{"compound": "orthorhombic Co2Pt7", "space_group": "Fmmm, orthorhombic", "method": "MACE-MPA-0 (machine-learned potential)", "minimum optical phonon frequency ω_min at the Γ point (imaginary modes negative) [cm-1]": 74.74}
{"compound": "pyrite-type GeN2", "space_group": "Pa-3, cubic", "system": "magnesium at the germanium position, 25% Mg", "method": "r²SCAN", "length of lattice vector a [Å]": 4.754, "average bond length at the dopant site (6 nearest neighbors) [Å]": 2.116, "relative variation of the volume per atom [%]": 4.615}
{"compound": "tetragonal PdFeCl4", "space_group": "I-4, tetragonal", "method": "SCAN", "maximum atom-resolved spin moment [μB]": 3.671}
{"compound": "MgY3Ag4", "space_group": "P4/mmm", "system": "neutral Ag vacancy, 32-atom cell", "method": "rev-vdW-DF2", "density of states N(E) averaged over approximately EF ± 0.4 eV [states/eV per atom]": 0.798}
{"compound": "monoclinic HfTaTi2Se8", "space_group": "Cm, monoclinic", "method": "r²SCAN+D3(BJ)", "length of lattice vector a [Å]": 13.78, "b [Å]": 3.580, "unit cell dimension c [Å]": 12.41, "crystal density [g cm⁻³]": 6.607, "average nearest-neighbor distance ⟨dNN⟩ [Å]": 2.563, "β angle of the conventional unit cell [degrees]": 116.8}
{"compound": "monoclinic In2MnZr2S6 (010)", "space_group": "C2/m, monoclinic", "system": "10.9 Å film", "method": "HSE", "remark": "not the ground state", "average nearest-neighbor distance ⟨dNN⟩ [Å]": 2.557, "z_max − z_min of the slab's atomic positions [Å]": 10.81, "minimum nearest-neighbour distance [Å]": 2.391}
{"compound": "tetragonal NaMg2InSe4", "space_group": "I-42m, tetragonal", "method": "r²SCAN", "conduction-band effective mass [m₀]": 0.24}
{"compound": "orthorhombic Y4Zn3Al", "space_group": "Pmmm, orthorhombic", "method": "SG4", "density of states N(E) averaged over approximately EF ± 0.4 eV [states/eV per atom]": 0.790}
{"compound": "tetragonal Mg2ScZn", "space_group": "P4mm, tetragonal", "system": "neutral magnesium-on-zinc antisite defect, 32-atom cell, from the pure elements", "method": "LDA", "remark": "doubtful: it includes the strain energy of another functional's geometry", "defect formation enthalpy ΔHf [eV]": 0.54}
{"compound": "NbMoS2Se2", "system": "sheet", "method": "r²SCAN+SOC", "density of states N(E) averaged over approximately EF ± 0.4 eV [states/eV per atom]": 0.511}
{"compound": "orthorhombic Ta5Sn (010)", "space_group": "Cmmm, orthorhombic", "system": "6.8 Å film", "method": "r²SCAN+SOC", "density of states N(E) averaged over approximately EF ± 0.2 eV [states/eV per atom]": 1.446}
{"compound": "monoclinic GeSi4C2", "space_group": "Cm, monoclinic", "system": "neutral vacant silicon site (site 6 of 8), 42-atom cell", "method": "HSE", "density of states N(E) averaged over approximately EF ± 0.4 eV [states/eV per atom]": 0.133}
{"compound": "tetragonal RuPtNi2Al2 (110)", "space_group": "P4mm, tetragonal", "system": "9.9 Å film", "method": "optB86b-vdW", "remark": "doubtful: it includes the strain energy of another functional's geometry", "surface energy per unit area [J m⁻²]": 2.10}
{"compound": "monoclinic La3Zn8In3", "space_group": "C2/m, monoclinic", "system": "lead at the indium position (8-fold site), 1 in 6", "method": "r²SCAN", "length of lattice vector a [Å]": 14.28, "b [Å]": 9.917, "unit cell dimension c [Å]": 4.475, "average bond length at the dopant site (2 nearest neighbors) [Å]": 2.742, "relative variation of the volume per atom [%]": 0.947}
{"compound": "monoclinic WMoVSe6", "space_group": "Cm, monoclinic", "system": "two-dimensional crystal, 1 layer", "method": "BEEF-vdW", "electron affinity (EA) [eV]": 5.38}
{"compound": "orthorhombic V2FeGa (110)", "space_group": "Ama2, orthorhombic", "system": "9.3 Å film", "method": "GGA-PBEsol", "density of states N(E) averaged over approximately EF ± 0.2 eV [states/eV per atom]": 1.014}
{"compound": "hexagonal WMoS2Se2", "space_group": "P-6m2, hexagonal", "method": "MS-B86bl", "calculated largest spacing between adjacent energy levels near the Fermi level [eV]": 0.229, "calculated ε(lowest unoccupied) − ε(highest occupied) [eV]": 0.229, "experimental value": "WMoS2Se2 (alloy, P63/mmc): optical gap = 1.74 eV (nanostructure, UV-Vis absorbance)"}
{"compound": "Y4RuNi3", "space_group": "P4/mmm", "system": "neutral Ni vacancy (site 1 of 2), 32-atom cell, from the pure elements", "method": "PET-OMat-S (machine-learned potential)", "defect formation enthalpy ΔHf [eV]": 0.96}
{"compound": "monoclinic Hf3N4 (001)", "space_group": "C2/m, monoclinic", "system": "16.2 Å film", "method": "GGA-PBEsol", "ionisation energy [eV]": 5.28}
{"compound": "Sr2ZnS3", "space_group": "Pnma", "system": "P substituting for S (site 2 of 3), 1 in 24", "method": "GGA-PBEsol", "substitution energy E_sub [eV]": 3.08}
{"compound": "orthorhombic In2FeRuGa2", "space_group": "Amm2, orthorhombic", "method": "PET-OMat-S (machine-learned potential)", "remark": "doubtful: the cell and its end members may not have kept one structure", "energy of mixing ΔE_mix (reference states: InRuGa and InFeGa, both in space group Cmcm) [meV atom⁻¹]": 29.55}
{"compound": "hexagonal Ti3Ir2Sn3", "space_group": "P-62m, hexagonal", "system": "zirconium at the titanium position, 1 in 9", "method": "r²SCAN", "substitution energy E_sub [eV]": -0.15}
{"compound": "monoclinic BaH4O2Br2", "space_group": "C2/c, monoclinic", "system": "neutral vacant hydrogen site (site 2 of 2), 36-atom cell", "method": "r²SCAN", "total spin magnetic moment of the cell [μB]": 1, "maximum atom-resolved spin moment [μB]": 0.300}
{"compound": "rhombohedral Cu2Sn3 (0001)", "space_group": "R-3c, rhombohedral", "system": "10.5 Å film", "method": "LDA", "density of states N(E) averaged over approximately EF ± 0.2 eV [states/eV per atom]": 0.507}